| compound | space group | system | theory | remark | result | experiment |
|---|---|---|---|---|---|---|
| monoclinic Cd4Hg2Se5Te | Cm, monoclinic | neutral Cd vacancy (site 2 of 4), 36-atom cell | DFT-HSE06 | doubtful: the run may have ended in a false, metastable or unconverged electronic or spin state | calculated widest DOS gap near the Fermi level EF 0.887 eV; calculated E_LUMO − E_HOMO 0.000 eV | - |
| ZnPS3 | - | sheet | DFT-PBEsol | - | ionization energy 6.36 eV | - |
| BaCdP2O7 | P-1 | neutral P-on-Cd antisite, 44-atom cell | OFR2 | - | net spin magnetization integrated over the cell 1 μ_B; largest on-site spin moment 0.404 μ_B | - |
| cubic CuNiP | F-43m, cubic | Ni-site Co, 1 in 8 | DFT-r2SCAN | - | cell length a 5.311 Å; ⟨d⟩ from the doped site to its 4 NNs 2.270 Å; change in average atomic volume -0.406 % | - |
| tetragonal Mn3TaTi2 | P4/mmm, tetragonal | - | PET-OMat-S (machine-learned potential) | - | isotropic shear modulus μ (Hill approximation) 67.40 GPa; VRH-averaged elastic modulus E 179.5 GPa; elastic tensor component C11 320.7 GPa; elastic tensor component C12 109.8 GPa; elastic tensor component C13 106.5 GPa; elastic tensor component C33 312.4 GPa | - |
| Ba3Sr3AgZn2 | P31m | neutral Sr vacancy, 27-atom cell, from the pure elements | SevenNet-l3i5 (machine-learned potential) | doubtful: it relaxed to a cell whose proportions differ from the given one's by over 8% | formation energy E_f 0.34 eV | - |
| In2SiO5 | P-1 | - | DFT (LDA) | doubtful: it includes the strain energy of another functional's geometry | enthalpy of formation -2.31 eV/atom | - |
| CdHfF6 | Fm-3m | (001) surface, 4.2 Å film | DFT-HSE06 | - | ionization energy 10.62 eV | - |
| tetragonal InPtRh2 | P4/mmm, tetragonal | neutral Pt on the Rh site, 32-atom cell, from the pure elements | DFT-PBEsol | - | formation energy E_f -0.26 eV | - |
| tetragonal CoCrMn2 | P4/mmm, tetragonal | - | MACE-MPA-0 (machine-learned potential) | - | elastic tensor component C44 120.5 GPa; isotropic Poisson ratio (VRH) 0.243; longitudinal sound velocity vl (polycrystalline) 5.990 km/s; polycrystalline transverse sound velocity 3.491 km/s; Debye temperature ΘD from the average sound velocity 500.9 K | - |
| Cd2Se3Zn | - | film with its surfaces parallel to the (110) planes, about 8 Å thick ({21-30} on the underlying hexagonal axes) | DFT-PBEsol | - | calculated Eg 1.67 eV | - |
| trigonal Ag5Cu | P-3m1, trigonal | Cu-site Pt, 1 in 4 | DFT-r2SCAN | - | substitution energy -0.56 eV | - |
| orthorhombic Ga3V5 | Fmmm, orthorhombic | neutral Ga vacancy (10-fold site), 32-atom cell, V-rich | PET-MAD-S 1.6 (machine-learned potential) | - | formation energy E_f 3.03 eV | - |
| orthorhombic As2In3P | Cmc21, orthorhombic | - | DFT-r2SCAN | - | calculated Eg 0.45 eV | As2In3P (alloy, F-43m): band gap 0.7 eV (0 K, transmission edge and photoluminescence) |
| orthorhombic FOSm | Pnma, orthorhombic | (010) slab, 7.4 Å film | DFT-PBEsol | - | mean nearest-neighbour distance 2.255 Å; extent of the slab's atomic coordinates along the surface normal 5.754 Å; shortest interatomic contact 2.194 Å | - |
| tetragonal SSeTe2Zn4 | I-4, tetragonal | Se-site Sb, 1 in 4 | DFT-r2SCAN | - | calculated widest DOS gap near the Fermi level EF 1.258 eV; calculated E_LUMO − E_HOMO 0.000 eV | - |
| trigonal GaSb2Y6 | P31m, trigonal | neutral Sb vacancy, 27-atom cell | TM | - | density of states within about 0.4 eV of the Fermi energy 1.339 states/eV per atom | - |
| orthorhombic Pt2W | Immm, orthorhombic | - | MS-PBEl | - | density of states within about 0.4 eV of the Fermi energy 0.510 states/eV per atom | - |
| D019 MoCo3 | P63/mmc | Ge substituting for Co, 1 in 18 | DFT-r2SCAN | doubtful | density of states within about 0.4 eV of the Fermi energy 0.757 states/eV per atom; spin polarization around the Fermi energy 9.88 %; net spin magnetization integrated over the cell 9.245 μ_B; largest on-site spin moment 1.082 μ_B | - |
| trigonal Ga2HfPd3 | P-3m1, trigonal | neutral Pd vacancy (next to 7 Ga, 1 Hf and 6 Pd), 36-atom cell, from the pure elements | r2SCAN+SOC | - | formation energy E_f 1.27 eV | - |
| tetragonal Ru5YZr4 | P4/mmm, tetragonal | (101) slab, 9.6 Å film | DFT-PBEsol | - | density of states within about 0.2 eV of the Fermi energy 0.456 states/eV per atom | - |
| ZrV2O7 | Pa-3 | W substituting for V, 1 in 8 | DFT-PBEsol | doubtful | net spin magnetization integrated over the cell 0.251 μ_B; largest on-site spin moment 0.115 μ_B | - |
| triclinic S5Sc5Se | P-1, triclinic | Sc-site Hf (site 2 of 3), 1 in 15 | PET-MAD-S 1.6 (machine-learned potential) | - | substitution energy 1.44 eV | - |
| cubic Hf2RhRu | Fm-3m, cubic | Rh-site Ag, 1 in 8 | DFT-PBEsol | - | density of states within about 0.4 eV of the Fermi energy 0.704 states/eV per atom | - |